First-principles data

DFT-r2SCAN gives calcium scandium oxide (Pnma, No. 62) a mean atomic volume of 11.7 Å3/atom. Measurements on it find a volume of 11.80 Å³/atom (diffraction). DFT-r2SCAN predicts that the yttrium nickel silicide YNiSi$_{3}$ (Cmmm, No. 65) has a flat-surface solar absorptance of 47 %, a plasmonic figure of merit −ε′/ε″ at 300 nm of 0.00, a power reflection coefficient at 300 nm of 46 %, a light transmittance τ$_{v}$ of a layer of thickness 10 nm under daylight illumination of 22 %, a reflectance difference between polarizations at 300 nm of 9 points and a principal plasma energy ratio ħω_p,mid/ħω_p,max of 0.92. DFT-HSE06 predicts that NbSe$_{2}$Cl$_{2}$ (C2/m, No. 12) has a theoretical bandgap of 1.26 eV. the Bethe-Salpeter equation (on r²SCAN's bands) predicts that wolframite-type MgWO4 (P2/c) has a Bethe-Salpeter binding energy E$_{b}$ of the first singlet exciton of 1.190 eV, an energy of the first bright exciton relative to the lowest singlet exciton of 136 meV, a total oscillator strength per unit volume of the lowest-energy bright exciton of 1.34 per nm³, a first bright exciton's oscillator strength in its most strongly absorbed polarisation of 4.0 per nm³ and an energy of the lowest singlet exciton relative to the lowest triplet of 280.8 meV. DFT-HSE06 gives InGaS2 (R3m) a theoretical minimum direct band gap of 1.94 eV. r²SCAN+rVV10 predicts that the calcium silver fluoride CaAgF$_{3}$ (R$\bar{3}$, No. 148) has a mean atomic volume of 14.7 Å3/atom. DFT-r2SCAN predicts that RaNi2Ge (P63/mmc) has a calculated density of 8.07 g/cc, an energy relative to the most stable decomposition products of 59 meV/atom, a cohesion energy of 3.94 eV atom⁻¹ and a D(E$_{F}$) of 0.79 per eV per atom. r²SCAN+U gives Ni2MnGeO6 (R3) a formation enthalpy of -1.66 eV atom⁻¹. DFT-r2SCAN predicts that the Li-Zr-Ir-Pt compound LiZrIrPt (F$\bar{4}$3m, No. 216) has a theoretical bandgap of 0.00 eV. DFT-r2SCAN predicts that LaRhGeO (P4/nmm, No. 129) has a mean atomic volume of 18.6 Å3/atom. r²SCAN+rVV10 predicts that thallium(I) selenite (P321, No. 150) has a DOS effective mass of electrons m$_{de}$ of 2.74 m₀, a m*$_{e}$ along the lightest axis of 0.72 m₀, a m*$_{e}$ along the heaviest axis of 1.05 m₀, an energy of the next band above the CBM at the same k-point, relative to the CBM of 0.68 eV, a hole density-of-states effective mass of 1.02 m₀ and a minimum eigenvalue of the hole effective-mass tensor of 0.36 m₀. DFT-r2SCAN predicts that PuNi3-type ThFe3 (R-3m) has a spin polarisation P of the electric current of 17 %, a lowest plasma frequency ω$_{p}$ along any direction of 2.84 eV, a ħω_p (largest principal component) of 3.07 eV, a product of bulk resistivity and electron mean free path of 15.9 10⁻¹⁶ Ω m², a ρ$_{0λ}$ along the optimal transport axis of 15.4 10⁻¹⁶ Ω m² and a ρ × λ (worst-case axis) of 16.8 10⁻¹⁶ Ω m². DFT-r2SCAN gives Li6BaPd (Imm2) (no spin) a calculated density of 2.38 g/cc, a cohesion energy of 2.06 eV atom⁻¹ and a D(E$_{F}$) of 0.379 per eV per atom. r²SCAN+rVV10 predicts that the tantalum niobium telluride TaNb$_{2}$Te$_{2}$ (I4/mmm, No. 139) has a calculated density of 9.20 g/cc, an energy relative to the most stable decomposition products of 20 meV/atom, a cohesion energy of 5.77 eV atom⁻¹ and a D(E$_{F}$) of 0.46 per eV per atom. r²SCAN+rVV10 gives β-mercury(II) iodate a lowest zone-center optical phonon frequency of 44 cm-1, a top of the phonon spectrum at Γ with the LO–TO correction applied of 815 cm-1 and a smallest eigenvalue of the total (electronic + ionic) static dielectric tensor of 7.29. DFT-r2SCAN gives the zirconium beryllium boride ZrBeB (P$\bar{6}$m2, No. 187) a mean atomic volume of 11.7 Å3/atom.